Computed values

With r2SCAN, we obtain for MnNiAu (Cmcm) a states at the Fermi level per eV per atom of its element (Mn 3d) of 0.22, a states at the Fermi level per eV per atom of its element (Ni 3d) of 0.43 and a states at the Fermi level per eV per atom of its element (Au 5d) of 0.073. With r2SCAN, we obtain for KNa2ZnF5 (Immm) a mean Bader charge (K) of 0.90 e, a mean Bader charge (Na) of 0.90 e, a mean Bader charge (Zn) of 1.49 e and a mean Bader charge (F) of -0.84 e. With r2SCAN, we obtain for Pd7SnBi2As2 (I4/mmm) a field gradient Vzz (Sn) of 1.96 ×10²¹ V/m², a field gradient's asymmetry (Sn) of 0.09, a field gradient Vzz (Bi) of -10.8 ×10²¹ V/m², a field gradient's asymmetry (Bi) of 0.05, a quadrupole coupling size (Bi) of 111 MHz and a highest NQR line (Bi) of 18.4 MHz. When Sc2S3 (Fddd) is measured, the density is 2.91 g/cm³. With r2SCAN+rVV10, we obtain for Sc2S3 (R-3m) (remark: elastically unstable) a density of 2.75 g/cm³. With r2SCAN, we obtain for Mg2Ag5Zn2 (P-6m2) a width of hyperbolic range of 0.00 eV and a mean interband ε2 from 800 to 2500 nm of 19. With r2SCAN, we obtain for TiNbIrPt (Pmmm) a permittivity at 633 nm (ε1) of 5.3 and a permittivity at 633 nm (ε2) of 29. When (NH4)2PO3F (Pna21) is measured, the volume is 9.05 Å³/atom (307 K, diffraction). With r2SCAN+rVV10, we obtain for (NH4)2PO3F (Pna2_1) a volume of 8.8 Å³/atom. Calculations on LaBiO3 (C2/c) with r2SCAN shifted to the HSE06 gap yield a refractive index at long wavelengths of 2.04, an electronic permittivity of 4.18, a refractive index at 589 nm of 2.10, a birefringence at long wavelengths of 0.055, a birefringence at 589 nm of 0.063 and a Abbe number of 25. Calculations on Mg6PtAg5 (Cmmm) with r2SCAN yield a wavelength (dip in reflectance) of 580 nm and a reflectance (dip in reflectance) of 72 %. Calculations on Ti5In2Sb (I4/mmm) with r2SCAN yield a field gradient Vzz (In) of -10.7 ×10²¹ V/m², a field gradient's asymmetry (In) of 0.00, a quadrupole coupling size (In) of 201 MHz, a highest NQR line (In) of 33.4 MHz, a field gradient Vzz (Sb) of -1.08 ×10²¹ V/m² and a field gradient's asymmetry (Sb) of 0.00. With r2SCAN, we obtain for Sc6Cu5 (Immm) a calculated band gap of 0.00 eV. Calculations on KAgCl2 (Cmcm) with r2SCAN+rVV10 yield a nearest neighbours (Ag–Cl) of 2.53 Å and a nearest neighbours (K–Cl) of 3.11 Å.